DFT (PBE) gives CaCo3Si6 (space group Cmcm) an atomic volume of 14.6 Å3/atom.

DFT (PBEsol) gives monoclinic O6 Ti3 V1 (space group Pm, monoclinic) a shortest bond length from O to its first coordination sphere of 1.917 Å and a longest O–X distance (X = first-shell neighbor) of 2.147 Å.

MACE-MPA-0 (machine-learned potential) gives cubic Cu4 Nb1 Ti1 (space group F$\bar{4}$3m, cubic) a K$_0$ of 145 GPa.

DFT (PBE) predicts that marcasite-type nickel diantimonide has an electronic DOS in a window of about ±0.4 eV centered on the Fermi energy of 0.437 states/eV per atom.

r2SCAN meta-GGA gives orthorhombic Co7 Ni1 (space group Pmm2, orthorhombic) (ε$_{biax}$ = +0.75% in the (001) plane) an atomic volume of 10.7 Å3/atom.

DFT (PBEsol) gives triclinic NiNb$_2$O$_6$ (nickel niobate) (space group P$\bar{1}$, triclinic) a maximum local spin moment of 1.487 μ_B.

DFT (PBE) gives defect chalcopyrite ZnGa2S4 (space group I-4) (+1% biaxial strain in the (001) plane) a direction-averaged hole mass m$_h$ (harmonic mean) of 0.477 m0, an E$_{strain}$ of 0.851 meV atom⁻¹ and a mean in-plane normal stress in the tension-positive convention of 0.631 GPa.

GW (G0W0 from PBE) predicts that orthorhombic BN (boron nitride) (space group Fmm2, orthorhombic) (ε$_{biax}$ = -0.75% in the (010) plane) has a calculated minimum vertical band gap of 6.297 eV. Experiment gives BN (hexagonal (layered), P63/mmc) a smallest direct gap of 6.42 eV (film, 300 K, photocurrent excitation spectroscopy).

DFT (PBE) predicts that Te3MoO12 (space group R-3) (+1% biaxial strain in the (0001) plane, other dimensions held) (remark: doubtful) has a direction-averaged hole mass m$_h$ (harmonic mean) of 6.512 m0 and an E$_{strain}$ of 1.515 meV atom⁻¹.

LAK predicts that hexagonal As2 Ga3 P1 (space group P6$_3$mc, hexagonal) (ε$_{biax}$ = +0.8% in the (10$\bar{1}$0) plane) has a calculated minimum vertical band gap of 1.518 eV.

Vashishta (force field) predicts that hexagonal SiO$_2$ (silicon dioxide) (space group P6$_4$22, hexagonal) (ε$_{biax}$ = +0.8% in the (0001) plane) has a lowest optical phonon frequency at Γ (imaginary shown as negative) of -98.17 cm⁻¹.

DFT (PBEsol) gives Ba2RuSnO6 (space group P4/mmm) an electronic DOS in a window of about ±0.2 eV centered on the Fermi energy of 0.453 states/eV per atom.